Computed values

We ran PBEsol on Ga2NAs (space group F-43m) and found that its mean atomic volume is 17.0 Å^3/atom.
When Cs₂SnBr₆ (space group Fm3̄m) is calculated with WC, the mean atomic volume is 35.3 Å^3/atom.
When BaTe₂ (space group I4/mcm) is calculated with r2SCAN, the mean atomic volume is 39.5 Å^3/atom.
When rock-salt VC is calculated with PBEsol, the mean atomic volume is 8.8 Å^3/atom. In the lab, it shows a volume of 9.14 Å³/atom (diffraction).
We ran GFN1-xTB (tight binding) on 1T-PtS₂ (remark: doubtful: it relaxed to a cell whose proportions differ from the given one's by over 8%) and found that its mean atomic volume is 16.1 Å^3/atom. In the lab, it shows a volume of 18.26 Å³/atom (diffraction).
When CrVS₄ (space group P2/m) (-4.5% isotropic strain within the (001) plane) is calculated with PBE+D3(BJ), the mean atomic volume is 15.3 Å^3/atom.
We ran optB88-vdW on ordered In₀.₅Ga₀.₅S (space group R3m) and found that its mean atomic volume is 25.0 Å^3/atom.
When WRuN₂ (space group P6₃/mmc) is calculated with PBE, the mean atomic volume is 10.2 Å^3/atom.
When rock-salt TiC (-0.75% isotropic strain within the (001) plane) is calculated with PBE, the mean atomic volume is 10.1 Å^3/atom. In experiments on unstrained TiC (Fm-3m), the volume is 10.13 Å³/atom (diffraction).
When PbGe (space group F-43m) (+2.25% biaxial strain in the (110) plane) is calculated with PBE, the mean atomic volume is 34.3 Å^3/atom.
When Ni₂Ge (space group P6₃/mmc) (+1% isotropic strain within the (0001) plane) is calculated with BLYP, the mean atomic volume is 12.9 Å^3/atom.
When SrPbSn₂O₆ (space group I4̄2m) (+2% uniaxial deformation along [001]) is calculated with MACE-MPA-0 (machine-learned potential), the mean atomic volume is 13.9 Å^3/atom.
We ran PET-OMat-S (machine-learned potential) on sigma-Ni2P2O7 (space group P21/c) (-2% biaxial strain in the (001) plane) (remark: not the ground state) and found that its mean atomic volume is 10.5 Å^3/atom. Experimentally, unstrained Ni2P2O7 (P21/c) has a volume of 10.42 Å³/atom (diffraction).
We ran r2SCAN on Si₃CO₈ (space group P1) and found that its mean atomic volume is 14.0 Å^3/atom.
When rock-salt CaO (space group Fm-3m) is calculated with PBEsol, the mean atomic volume is 13.5 Å^3/atom. Experimentally, CaO (Fm-3m) has a volume of 13.92 Å³/atom (298 K, diffraction).
When AgGaTe₂ (space group R3̄m) is calculated with PET-OMat-S (machine-learned potential), the mean atomic volume is 25.3 Å^3/atom. As measured, AgGaTe2 (I-42d) has a volume of 29.51 Å³/atom (diffraction).